Computed values

Task: estimate the PET-OMAD-S (machine-learned potential) result for Al2 Cu1 (I4/mmm, no. 139).
Answer: Hill-averaged shear modulus GH 18.50 GPa, Young's modulus (Voigt–Reuss–Hill average) 52.16 GPa, ΔE relative to I4/mcm 64.05 meV/atom, VRH Poisson's ratio 0.409, longitudinal wave velocity of the polycrystalline aggregate 5.120 km/s and isotropic aggregate VS 2.005 km/s
Measurements on Al2 Cu1 (I4/mcm) find a shear modulus of 41.4 GPa (4.2 K, ultrasonic pulse-echo), a Young's modulus of 110 GPa and a Poisson's ratio of 0.34 (4.2 K, ultrasonic pulse-echo).

Q: What does DFT-r2SCAN give for H1 I1 O1 Sr1 (C2/m, no. 12) (constrained to the SrHOBr lattice)?
A: The Hill-averaged shear modulus GH is 10.30 GPa, the Young's modulus (Voigt–Reuss–Hill average) is 28.78 GPa, the VRH Poisson's ratio is 0.398, the longitudinal wave velocity of the polycrystalline aggregate is 3.620 km/s and the isotropic aggregate VS is 1.492 km/s.

Q: What does PET-MAD-S 1.6 (machine-learned potential) give for Si1 Sn1 Ta1 Zr1 (P3m1, no. 156)?
A: The Hill-averaged shear modulus GH is 53.17 GPa, the Young's modulus (Voigt–Reuss–Hill average) is 139.1 GPa, the elastic constant C11 is 152.1 GPa, the elastic constant C12 is 91.35 GPa, the elastic constant C13 is 109.9 GPa and the elastic constant C33 is 167.7 GPa.

Q: What does PET-OMat-S (machine-learned potential) give for Cu2 Pb1 Se2 Te1 (Imm2, no. 44)?
A: The Hill-averaged shear modulus GH is 11.58 GPa, the Young's modulus (Voigt–Reuss–Hill average) is 32.17 GPa, the VRH Poisson's ratio is 0.389, the longitudinal wave velocity of the polycrystalline aggregate is 3.141 km/s, the isotropic aggregate VS is 1.338 km/s and the Debye temperature from elastic constants is 151.0 K.

Task: estimate the MACE-MPA-0 (machine-learned potential) result for Br4 K2 Mn1 (I4/mmm, no. 139) (constrained to the Rb2MnBr4 lattice).
Answer: Hill-averaged shear modulus GH 6.85 GPa, Young's modulus (Voigt–Reuss–Hill average) 17.17 GPa, elastic constant C11 24.16 GPa, elastic constant C12 5.23 GPa, elastic constant C13 7.07 GPa and elastic constant C33 17.81 GPa

Q: What does PET-OMat-S (machine-learned potential) give for Co6 Ir1 Ni5 (Cmmm, no. 65)?
A: The Hill-averaged shear modulus GH is 96.95 GPa, the Young's modulus (Voigt–Reuss–Hill average) is 247.5 GPa, the VRH Poisson's ratio is 0.276, the longitudinal wave velocity of the polycrystalline aggregate is 5.502 km/s, the isotropic aggregate VS is 3.059 km/s and the Debye temperature from elastic constants is 453.2 K.

Task: estimate the MACE-MPA-0 (machine-learned potential) result for La3 O14 Ta2 Y3 (C2, no. 5).
Answer: Hill-averaged shear modulus GH 70.68 GPa, Young's modulus (Voigt–Reuss–Hill average) 178.3 GPa, VRH Poisson's ratio 0.261, longitudinal wave velocity of the polycrystalline aggregate 5.773 km/s, isotropic aggregate VS 3.281 km/s and Debye temperature from elastic constants 444.4 K

Task: estimate the PET-OMat-S (machine-learned potential) result for YMnCoGe2 (I-4m2).
Answer: Hill-averaged shear modulus GH 52.74 GPa, Young's modulus (Voigt–Reuss–Hill average) 136.5 GPa, elastic constant C11 170.6 GPa, elastic constant C12 71.52 GPa, elastic constant C13 84.39 GPa and elastic constant C33 171.7 GPa

Q: What does PET-OMat-S+D3(BJ) (machine-learned potential) give for Kr (P63/mmc)?
A: The Hill-averaged shear modulus GH is 1.01 GPa, the Young's modulus (Voigt–Reuss–Hill average) is 2.80 GPa, the total energy with respect to the face-centered cubic phase is 0.35 meV/atom and the VRH Poisson's ratio is 0.383.

Q: What does MACE-MPA-0 (machine-learned potential) give for Ag1 Ca1 Si2 Zn1 (I-4m2, no. 119)?
A: The Hill-averaged shear modulus GH is 36.31 GPa, the Young's modulus (Voigt–Reuss–Hill average) is 93.10 GPa, the elastic constant C11 is 124.6 GPa, the elastic constant C12 is 25.24 GPa, the elastic constant C13 is 52.63 GPa and the elastic constant C33 is 138.0 GPa.

Q: What does SevenNet-l3i5 (machine-learned potential) give for Cu7 Rh2 (Fmmm, no. 69)?
A: The Hill-averaged shear modulus GH is 42.33 GPa, the Young's modulus (Voigt–Reuss–Hill average) is 116.6 GPa, the VRH Poisson's ratio is 0.377, the longitudinal wave velocity of the polycrystalline aggregate is 4.735 km/s, the isotropic aggregate VS is 2.105 km/s and the Debye temperature from elastic constants is 304.2 K.

Q: What does PET-MAD-S 1.6+D3(BJ) (machine-learned potential) give for Ag1 Br6 Cs2 Cu1 (I4/mmm, no. 139)?
A: The Hill-averaged shear modulus GH is 12.69 GPa, the Young's modulus (Voigt–Reuss–Hill average) is 31.64 GPa, the elastic constant C11 is 45.03 GPa, the elastic constant C12 is 21.16 GPa, the elastic constant C13 is 7.01 GPa and the elastic constant C33 is 33.12 GPa.

Task: estimate the MACE-MPA-0 (machine-learned potential) result for Ag1 Al6 Cu1 Ir2 (P3m1, no. 156).
Answer: Hill-averaged shear modulus GH 60.00 GPa, Young's modulus (Voigt–Reuss–Hill average) 155.2 GPa, elastic constant C11 211.1 GPa, elastic constant C12 92.74 GPa, elastic constant C13 72.71 GPa and elastic constant C33 225.8 GPa

Task: estimate the PET-OMAD-S (machine-learned potential) result for Cu2 Ge3 Si1 Sr2 (Amm2, no. 38).
Answer: Hill-averaged shear modulus GH 40.33 GPa, Young's modulus (Voigt–Reuss–Hill average) 100.6 GPa, VRH Poisson's ratio 0.247, longitudinal wave velocity of the polycrystalline aggregate 4.558 km/s, isotropic aggregate VS 2.642 km/s and Debye temperature from elastic constants 323.2 K

Task: estimate the PET-OMat-S (machine-learned potential) result for Cr1 In2 Ir2 Ni1 Ti2 (P-4m2, no. 115).
Answer: Hill-averaged shear modulus GH 36.80 GPa, Young's modulus (Voigt–Reuss–Hill average) 100.7 GPa, elastic constant C11 212.9 GPa, elastic constant C12 45.73 GPa, elastic constant C13 120.5 GPa and elastic constant C33 148.0 GPa

Task: estimate the r²SCAN+rVV10 result for C20H8Cl2Mn2O8S2 (P-1, no. 2).
Answer: Hill-averaged shear modulus GH 5.56 GPa, Young's modulus (Voigt–Reuss–Hill average) 14.54 GPa and VRH Poisson's ratio 0.307

Task: estimate the vdW-DF-C09 result for Ba1 Sr1 Te2 (P4/mmm, no. 123).
Answer: Hill-averaged shear modulus GH 23.24 GPa, Young's modulus (Voigt–Reuss–Hill average) 58.33 GPa, elastic constant C11 65.62 GPa, elastic constant C12 40.98 GPa and elastic constant C13 11.52 GPa

Task: estimate the PET-OMAD-S (machine-learned potential) result for Cu2HgSnSTe3 (Cm).
Answer: Hill-averaged shear modulus GH 17.91 GPa, Young's modulus (Voigt–Reuss–Hill average) 48.24 GPa, VRH Poisson's ratio 0.347, longitudinal wave velocity of the polycrystalline aggregate 3.404 km/s, isotropic aggregate VS 1.650 km/s and Debye temperature from elastic constants 183.6 K

Task: estimate the PET-OMat-S (machine-learned potential) result for Al5 Co1 Pd1 Sr1 (Imm2, no. 44).
Answer: Hill-averaged shear modulus GH 38.76 GPa, Young's modulus (Voigt–Reuss–Hill average) 98.22 GPa, VRH Poisson's ratio 0.267, longitudinal wave velocity of the polycrystalline aggregate 5.293 km/s, isotropic aggregate VS 2.984 km/s and Debye temperature from elastic constants 373.7 K

Q: What does PET-OMat-S (machine-learned potential) give for Sc6 Te2 Zn1 (P-62m, no. 189)?
A: The Hill-averaged shear modulus GH is 35.55 GPa, the Young's modulus (Voigt–Reuss–Hill average) is 91.11 GPa, the elastic constant C11 is 114.6 GPa, the elastic constant C12 is 54.06 GPa, the elastic constant C13 is 51.44 GPa and the elastic constant C33 is 88.28 GPa.

Task: estimate the SevenNet-l3i5 (machine-learned potential) result for Cd1 Cu8 (I4/mmm, no. 139).
Answer: Hill-averaged shear modulus GH 31.62 GPa, Young's modulus (Voigt–Reuss–Hill average) 88.26 GPa, elastic constant C11 191.6 GPa, elastic constant C12 100.2 GPa, elastic constant C13 130.8 GPa and elastic constant C33 163.2 GPa

Q: What does MACE-MPA-0+D3(BJ) (machine-learned potential) give for Br2 O1 S1 (P21/m, no. 11)?
A: The Hill-averaged shear modulus GH is 5.51 GPa, the Young's modulus (Voigt–Reuss–Hill average) is 14.16 GPa and the VRH Poisson's ratio is 0.285.

Task: estimate the BEEF-vdW result for Hf2 N3 Na1 (P-3m1, no. 164).
Answer: Hill-averaged shear modulus GH 88.96 GPa, Young's modulus (Voigt–Reuss–Hill average) 220.3 GPa, elastic constant C11 373.7 GPa, elastic constant C12 106.1 GPa and elastic constant C13 38.78 GPa

Task: estimate the DFT-r2SCAN result for F4 K2 O2 Te1 (I4/m, no. 87) (constrained to the Rb2TeO2F4 lattice).
Answer: Hill-averaged shear modulus GH 6.93 GPa, Young's modulus (Voigt–Reuss–Hill average) 16.35 GPa, elastic constant C11 13.23 GPa, elastic constant C12 2.47 GPa and elastic constant C13 5.96 GPa